Calculated properties

rVV10 run on Ruddlesden–Popper Ti2Sr3O7 finished: volume = 13.3 Å³ per atom; vs expt.: volume = 12.92 Å³/atom (diffraction)
vdW-DF-cx run on L21 MnFe2Si finished: volume = 10.6 Å³ per atom; vs expt.: volume = 10.92 Å³/atom (diffraction)
r2SCAN meta-GGA run on corundum-type Cr2O3 finished: volume = 9.6 Å³ per atom; vs expt.: volume = 9.64 Å³/atom (diffraction)
PBE0 run on SiB6 [Pm-3m] finished: volume = 9.9 Å³ per atom; vs expt.: volume = 10.06 Å³/atom (diffraction)